DFT results

| compound | symmetry | case | method | remark | result | lab value |
|---|---|---|---|---|---|---|
| CaVAsO6 | Cm | +0.5% biaxial strain in the (001) plane | PET-OMAD-S (machine-learned potential) | - | atomic volume 14.7 Å³ per atom | - |
| AlInZnO4 | Imma, No. 74 | +2.25% shear strain between [100] and [001] | DFT (r2SCAN) | - | energy relative to the unstrained structure 1.876 meV per atom; τ 2.419 GPa | - |
| Ag5LiGe2 | Pm, No. 6 | on the lattice of LiAg5Sn2 | DFT (PBEsol) | - | average nearest-neighbor distance ⟨d_NN⟩ 2.885 Å; average distance from the Ge site to its 12 nearest neighbors 2.921 Å | - |
| Bi2ScLiO7 | C2, No. 5 | - | hybrid DFT (HSE06) | - | theoretical min. direct gap 1.927 eV | - |
| Nb2Hg2O7 | Fd-3m, No. 227 | +0.5% biaxial strain in the (001) plane | DFT (PBE) | doubtful: it includes the strain energy of another functional's geometry | energy relative to the unstrained structure -2.155 meV per atom | - |
| ZnSnSeTe | R3m, No. 160 | - | PET-OMAD-S (machine-learned potential) | - | enthalpy of formation -0.31 eV atom⁻¹ | - |
| γ-CuI | F-43m, No. 216 | - | SevenNet-0+D3(BJ) (machine-learned potential) | - | atomic volume 26.4 Å³ per atom | volume = 27.74 Å³/atom (diffraction) |
| ZrNbCN | P4/mmm, No. 123 | - | DFT (PBEsol) | - | K_0 290 GPa | - |